1. ScAuP₂Se₆ (P3̄1c): r2SCAN-L (remark: doubtful: it includes the strain energy of another functional's geometry) formation energy -0.50 eV/atom
2. C₃H₃BrO₂ (Cmc2₁): r2SCAN+D3(BJ) V/N 11.6 Å^3/atom [experiment: volume 12.01 Å³/atom (100 K, diffraction)]